When Ga2Al2Li4Te5Se3 (No. 1) is calculated with PBEsol, the mean Se–neighbor distance (4 nearest neighbors) is 2.501 Å.

When neutral V_K in CuBaK2N6O12 (No. 69) (44-atom supercell, elemental reference states) is calculated with PET-OMat-S (machine-learned potential) (remark: doubtful), the defect formation energy is 3.2 eV.

We ran PBEsol on the (100) surface of Ni5Co4 (No. 139) (11.0 Å slab) and found that its surface energy per unit area is 2.8 J m⁻².

We ran PBEsol on Sc3LaO6 (No. 146) and found that its average high-frequency dielectric constant is 4.918, its isotropically averaged refractive index n(λ → ∞) is 2.218 and its birefringence Δn (n_e − n_o) is -0.082.

When S substituting for P (next to 1 P and 3 Pd) in Pd3AuP8 (R-3) (3.12% S) is calculated with TASK, the DOS within ~0.4 eV of E_F is 0.355 states/eV per atom.

We ran LDA on GaMn4Ge (No. 63) and found that its net magnetic moment μ is 2.1 μB/atom.

When PdNbSi (No. 62) is calculated with optB88-vdW, the DOS within ~0.4 eV of E_F is 0.574 states/eV per atom.

We ran PET-OMAD-S (machine-learned potential) on Bi2Au7AgIn4Sb2 (No. 8) and found that its bulk elastic modulus is 84 GPa.

When the (101) surface of Zr2Ge (No. 140) (6.2 Å slab) is calculated with r²SCAN, the surface energy per unit area is 2.0 J m⁻².

When Ni2Hf3Ge3 (No. 63) is calculated with SevenNet-0 (machine-learned potential), the G_VRH is 33.86 GPa, the VRH Young's modulus is 94.53 GPa and the polycrystalline Poisson's ratio ν (Hill average) is 0.396.

When Fe_Ir (site 1 of 3) in Ga3NiIr4Y2 (No. 21) (1 out of 12) is calculated with PBEsol, the lattice parameter a is 5.584 Å, the cell parameter along the b axis is 5.573 Å, the c is 10.89 Å, the mean distance between the dopant and its 4 nearest neighbours is 2.473 Å and the atomic volume change ΔΩ/Ω_0 is -0.670 %.

We ran HSE06 on the (11-20) surface of AlInO3 (No. 161) (7.7 Å slab) and found that its average nearest-neighbor distance is 1.891 Å, its film thickness (nucleus to nucleus) is 6.964 Å and its closest atom–atom distance is 1.789 Å.

When neutral Mg_Zn in ZnMgSSe (No. 186) (supercell of 32 atoms) is calculated with HSE06, the calculated largest energy gap near the Fermi level is 3.213 eV and the calculated gap between the highest occupied and lowest unoccupied levels is 3.213 eV.

When the (11-20) surface of Li4BaAs2 (R-3m) (11.1 Å film) is calculated with GW (G₀W₀@PBEsol), the calculated VBM–CBM gap is 1.8 eV.

We ran rev-vdW-DF2 on Ti2HfTe6 (No. 162) (remark: doubtful: it includes the strain energy of another functional's geometry) and found that its enthalpy of formation is -0.8 eV/atom.

We ran PBEsol on BiSb3S6 (No. 11) and found that its G_VRH is 16.60 GPa, its VRH Young's modulus is 43.15 GPa and its polycrystalline Poisson's ratio ν (Hill average) is 0.300.

When V substituting for Hg in HgTe (P3221) (1 in 12) is calculated with PBEsol (remark: doubtful: the moment doesn't fit the electron count, so bands are partly filled on this k-mesh), the calculated gap between the highest occupied and lowest unoccupied levels is 0.000 eV.

We ran HSE06 on the (110) surface of Ca2Ge3O8 (C2/m) (10.3 Å film) and found that its calculated VBM–CBM gap is 4.8 eV.

We ran PBEsol on Cr2FeSe4 (No. 12) and found that its DOS within ~0.2 eV of E_F is 0.634 states/eV per atom, its spin polarization P close to the Fermi level is 47.32 % and its largest local spin magnetic moment μ_spin is 2.729 Bohr magnetons. As measured, it has an ordered moment of 3.4 μB (monoclinic, for Fe, neutron diffraction).

We ran PBEsol on Al2GaInS6 (No. 146) and found that its bulk elastic modulus is 95 GPa.

We ran r²SCAN on Au5Fe (No. 12) and found that its enthalpy of formation is 0.1 eV/atom.

When a slab model of the (11-20) surface of Ag2Sc2C (roughly 10 angstroms thick, using the ordered phase's crystallographic axes) is calculated with r²SCAN, the calculated VBM–CBM gap is 0.0 eV.

When neutral V_Cd (site 4 of 4) in SnCd4S3Te2 (No. 8) (30-atom supercell, elemental reference states) is calculated with r2SCAN+SOC (remark: doubtful: it includes the strain energy of another functional's geometry), the defect formation energy is 0.7 eV.

We ran HSE06 on the (010) surface of Zr2Sc2O7 (No. 12) (8.9 Å slab) and found that its calculated VBM–CBM gap is 5.5 eV.

We ran r²SCAN on the (100) surface of PdSc2Si2 (No. 127) (12.6 Å slab) and found that its average nearest-neighbor distance is 2.564 Å, its film thickness (nucleus to nucleus) is 11.61 Å and its closest atom–atom distance is 2.412 Å.

We ran PBEsol+DMFT on Pt_Co (site 5 of 8) in AgNiCo8 (No. 156) (12.5% Pt-doped) and found that its largest long-lived d-shell local moment in the paramagnetic state is 1.222 Bohr magnetons and its maximum short-time (τ = 0) d-shell moment is 1.748 Bohr magnetons.

When Cu2BaGeS4 (No. 152) is calculated with HSE12, the calculated largest energy gap near the Fermi level is 2.852 eV and the calculated gap between the highest occupied and lowest unoccupied levels is 2.852 eV. Experiment gives Cu2BaGeS4 (P3121) a band gap of 2.47 eV (powder).

We ran SevenNet-l3i5 (machine-learned potential) on Li2TeF6 (No. 149) and found that its enthalpy of formation is -2.5 eV/atom.

When Zn10Ti7ZrHf2 (No. 107) is calculated with HSE06 (remark: doubtful: it includes the strain energy of another functional's geometry), the enthalpy of formation is -0.2 eV/atom.

When Si substituting for P in InGaPSb (P3m1) (11.1% Si) is calculated with PBEsol, the lattice parameter a is 4.172 Å, the c is 7.124 Å, the mean distance between the dopant and its 4 nearest neighbours is 2.489 Å and the atomic volume change ΔΩ/Ω_0 is -0.491 %.

We ran PET-OMat-S (machine-learned potential) on Br_Cl in trigonal InNa3Cl6 (1 out of 24) and found that its substitutional energy is 0.5 eV.

When neutral V_Al in Al3AuLa3Si2 (No. 157) (27-atom supercell, elemental reference states) is calculated with HSE06 (remark: doubtful: it includes the strain energy of another functional's geometry), the defect formation energy is 0.8 eV.